Calculated properties

crystal  space group  system  functional  result  observed
ThFe3B2  P6/mmm  -  r2SCAN meta-GGA  enthalpy of formation -0.15 eV atom⁻¹  -
hexagonal Na6CaSeS3  P6_3mc  -  r2SCAN meta-GGA  enthalpy of formation -1.38 eV atom⁻¹  -
Na2Mn3(AsO4)3  C2/c  element: Na  r2SCAN+U  voltage averaged over the extraction of all sodium 3.68 V  -
orthorhombic KMnWF6  Pmmm  -  r2SCAN+U  volume per atom 16.2 Å³ per atom  -
trigonal SrCd2I6  P-3m1  -  r2SCAN+rVV10  density 5.15 g cm⁻³; decomposition energy ΔEd (compound minus competing phases) 30 meV per atom; cohesive energy Ec 2.57 eV atom⁻¹  -
tetragonal Mn2Fe2Ge  I4/mmm  -  r2SCAN meta-GGA  volume per atom 12.9 Å³ per atom  -
monoclinic RbBSe3  P2_1/c  -  HSE06 hybrid DFT  calculated electronic band gap 2.50 eV  -
MnCu3Ge2  P4mm  -  r2SCAN+rVV10  enthalpy of formation -0.01 eV atom⁻¹  -
Mn2RhPt  Fm-3m  transition: Curie  PBE force theorem, Monte Carlo  Curie temperature TC from force-theorem exchange parameters 243 K  -
hexagonal TiNiGa  P-62m  ISPIN = 1  r2SCAN meta-GGA  volume per atom 13.6 Å³ per atom  TiNiGa (P-62m): volume = 14.08 Å³/atom (diffraction)
rhombohedral PtZrSe2S2  R-3m  -  r2SCAN+rVV10  decomposition energy ΔEd (compound minus competing phases) 9 meV per atom  -
rhombohedral La2OS  R-3m  -  DFT (PBE)  elastic shear modulus 50.9 GPa; Young modulus 130 GPa  -
BaAuTeF  P4/nmm  -  r2SCAN+rVV10  density 8.37 g cm⁻³; decomposition energy ΔEd (compound minus competing phases) 55 meV per atom; cohesive energy Ec 4.45 eV atom⁻¹  -
orthorhombic Ca6CuGe  Pmc2_1  -  r2SCAN meta-GGA  volume per atom 32.6 Å³ per atom  -
monoclinic Tl2Cu3Pd2PtO8  C2/c  -  r2SCAN+rVV10  largest altermagnetic band splitting 0.33 eV; average altermagnetic (AM) splitting of opposite-spin bands 0.079 eV; energy of the lowest non-altermagnetic order relative to the lowest altermagnetic order 2.7 meV per magnetic atom  -
monoclinic bismuth tantalate  P2_1  -  HSE06 hybrid DFT  calculated electronic band gap 3.67 eV  BiTaO4 (P-1): band gap = 2.77 eV (powder, UV-visible diffuse reflectance)
hexagonal potassium hexafluorophosphate  P6_3/m  -  HSE06 hybrid DFT  calculated electronic band gap 9.93 eV  -
tetragonal KCr4O8  I4/m  -  r2SCAN+rVV10  elastic shear modulus 56 GPa; Young modulus 150 GPa  -
Cs2KBiBr6  P-3m1  -  DD-RSH-CAM with spin-orbit coupling  calculated minimum direct energy gap less the fundamental gap with the dielectric-dependent range-separated hybrid DD-RSH-CAM 0.32 eV  -
KSnI3  Pnma  -  r2SCAN meta-GGA  enthalpy of formation -1.00 eV atom⁻¹  -
tetragonal ordered ZnSn0.5Ge0.5N2  I-42m  -  r2SCAN with spin-orbit coupling  Eg (r2SCAN+SOC) 0.86 eV  -
cubic BaCaPb  F-43m  -  HSE06 hybrid DFT  calculated smallest direct gap 0.82 eV; density 4.82 g cm⁻³  -
cubic RbSrHgBi  F-43m  -  r2SCAN meta-GGA  magnetization M 0.00 μ_B/atom  -
monoclinic Ti2O2(BO3)  C2/c  -  DFT (PBE)  volume per atom 9.9 Å³ per atom  -